Pb4Ge3Sn [Cmm2, No. 35] by DFT-r2SCAN → cell length a 8.684 Å, length of lattice vector b 9.188 Å, unit cell dimension c 6.713 Å, density 7.226 g cm⁻³, ⟨d_NN⟩ 2.672 Å, shortest Sn–X distance (X in the first shell) 2.692 Å
ScAg2Zn [Fm-3m, No. 225] by PET-MAD-S 1.6 (machine-learned potential) → bulk modulus K 91 GPa
wurtz-stannite AgCd2GaS4 by DFT-r2SCAN → mean atomic volume 23.5 Å³ per atom; vs experimental value: volume = 23.30 Å³/atom (293 K, diffraction)
Ba2Cd2Sb2O [I4/mmm, No. 139] by DFT (LDA) → mean density of states in a window of roughly ±0.2 eV centred on E_F 0.239 states/eV per atom
brookite (titanium dioxide), +4.5% shear strain between [010] and [001] by DFT-r2SCAN → ⟨d_NN⟩ 1.884 Å, shortest O–X distance (X in the first shell) 1.867 Å, longest O–X distance (X = first-shell neighbor) 2.125 Å
sinoite (disilicon dinitride oxide) by HSE06+BSE → binding energy of the lowest Q = 0 exciton 0.516 eV, n_BSE(589 nm) 1.860; vs experimental value: refractive index = 1.855 (at 589 nm, middle principal value)
Ge2Bi2S5 [P3m1, No. 156], P3m1 order with 21% unlike pairs by rev-vdW-DF2 → energy relative to the P-3m1 ordering with 29% unlike pairs 48.83 meV/atom
β-KrF2 [P42/mnm], at 2 GPa by HSE06+D3 → relative change in volume ΔV/V_0 -12.07 %
C18H12N4 [P-1, No. 2] by MVS → electron effective mass m* 1.66 m₀
MgCd2Zn3S6 [P3m1, No. 156], P3m1 order with 29% unlike pairs by DFT-HSE06 → mean atomic volume 22.2 Å³ per atom
C6H5ClN2 [P-1] by HISS (remark: doubtful) → electron effective mass m* 5.44 m₀
FeCoSi [P63/mmc] by MACE-MPA-0 (machine-learned potential) → bulk modulus K 217 GPa